We ran PBE+D3(BJ) on ScSbSTe2 in R3m, #160 (using the InSbSTe2 cell parameters) and found that its hole effective mass (harmonic mean over directions) is 0.266 mₑ, its Hill shear modulus is 19.27 GPa, its Hill-averaged Young's modulus is 48.56 GPa, its c11 is 64.19 GPa and its c12 is 26.22 GPa. We ran revTPSS on AlGa2ScN4 in P-42m, #111 and found that its formation energy is -0.93 eV/atom. When Au3LaBa2O7 in Pmmm, #47 is calculated with DFT (LDA), the average DOS within approximately ±0.4 eV of the Fermi level is 0.204 states/eV per atom. When VTiO4 in P21/c, #14 is calculated with DFT (LDA), the magnetic moment is 0.16 μB per atom. We ran LAK on PdBa4O6 in R-3c, #167 (biaxial ε∥ = +2.4%, (10-10) plane) and found that its average volume per atom is 18.6 A^3/atom. We ran DFT (LDA) on B6N5P in Cm, #8 and found that its average DOS within approximately ±0.4 eV of the Fermi level is 0.107 states/eV per atom. When ordered W0.6Mo0.4 in Fmmm, #69 (-3.6% (100) biaxial strain, out-of-plane dimension fixed) is calculated with DFT-PBEsol, the average DOS within approximately ±0.2 eV of the Fermi level is 0.499 states/eV per atom, the strain energy per atom is 101.8 meV per atom and the average in-plane stress (σxx + σyy)/2 (tensile > 0) is -31.02 GPa. We ran DFT (LDA) on PbSi3O8 in C2, #5 and found that its theoretical smallest valence-to-conduction band gap at the same k-point is 1.930 eV. We ran LAK on TaYO4 in Cmmm, #65 and found that its formation energy is -3.52 eV/atom. In the lab, TaYO4 (M' monoclinic, P2/c) shows a formation enthalpy of -2067 kJ/mol (powder, 298 K, oxide melt solution calorimetry with literature oxide enthalpies). When Au3Y3Sb4 in I-43d, #220 is calculated with DFT-r2SCAN, the hole effective mass (harmonic mean over directions) is 0.803 mₑ. We ran DFT-PBEsol on Co9FeMn2 in P4/mmm, #123 and found that its magnetic moment is 1.63 μB per atom. When NiMgKO6I in P312, #149 (biaxial ε∥ = +3.6%, (0001) plane) is calculated with LDA+U, the magnetic moment is 0.20 μB per atom.